GGA-PBE predicts that TaNbTi$_{2}$Si$_{4}$ (Pmmm, #47) ((010) plane strained biaxially by +1.6%) has a lattice constant a of 3.634 Å, a cell length b of 4.485 Å, a c lattice constant of 7.659 Å, a crystal density of 6.411 g/cm³, an average nearest-neighbour interatomic distance of 2.623 Å and a shortest Si nearest-neighbour distance of 2.606 Å. GGA-PBEsol predicts that PdTi$_{2}$ZrSi$_{4}$ (Pm, #6) (+3% strain along [010], no Poisson relaxation) (remark: doubtful: the average over energy may be far from the value at the Fermi level itself, and can even change the other way) has a density of states within about 0.2 eV of the Fermi energy of 0.583 states/eV per atom. GGA-PBE gives Ni$_{4}$ScLuO$_{8}$ (C2/m, #12) (remark: doubtful: it includes the strain energy of another functional's geometry) a ΔE$_{f}$ of -1.74 eV per atom. GGA-PBEsol predicts that VTaO$_{5}$ (Cmmm, #65) has a calculated energy band gap of 0.00 eV. GGA-PBEsol gives Sn$_{3}$Ag$_{5}$Ni$_{4}$ (P3m1, #156) (at a pressure of 3 GPa) a lattice constant a of 4.395 Å, a c lattice constant of 10.94 Å, a crystal density of 10.25 g/cm³, an average nearest-neighbour interatomic distance of 2.603 Å, a shortest Ag nearest-neighbour distance of 2.580 Å and a largest Ag–ligand distance in the first coordination shell of 3.434 Å. PBE+D3(BJ) gives WS2 (P63/mmc) a V/N of 17.4 Å^3/atom. When it is measured, the volume is 17.68 Å³/atom (diffraction). r²SCAN gives Ta$_{2}$S$_{5}$ (Cmmm, #65) a density of states within about 0.2 eV of the Fermi energy of 0.502 states/eV per atom. GGA-PBEsol gives CuAgCo (P3m1, #156) a ΔE$_{f}$ of 0.29 eV per atom.